- In3GaS4, sheet, +1% biaxial strain in its plane: PBE+D3 calculated VBM–CBM gap 1.92 eV
- tetragonal indium monoselenide (InSe) (I4/mcm): r2SCAN meta-GGA (remark: without LO-TO splitting) top zone-centre optical mode 234 1/cm; vs expt.: InSe (gamma (layered), R3m): highest zone-centre phonon 227 cm⁻¹ (Raman)
- orthorhombic Sn₄Mn₃La₃ (Fdd2): GGA-PBE highest spin magnetic moment among all atomic sites 3.490 μ_B
- tetragonal Pb₂LiRbCl₆ (P4/mmm), at 3 GPa: GGA-PBE volume 32.8 Å³/atom
- cubic ordered Ta₀.₂₅Nb₀.₇₅C (Pm3̄m): GGA-PBE bulk modulus B0 308 GPa
- rhombohedral ordered MgS₀.₅Se₀.₅ (R3m): PBE+D3(BJ) bulk modulus B0 51 GPa
- rhombohedral CdY₂P₂Br₂ (R3m), -0.75% biaxial strain in the (0001) plane: DFT-LDA calculated Eg (direct) 0.321 eV
- tetragonal ZnIr₂B₂ (I4/mmm), -1.2% biaxial strain in the (001) plane: GGA-PBE (remark: without LO-TO splitting) top zone-centre optical mode 726 1/cm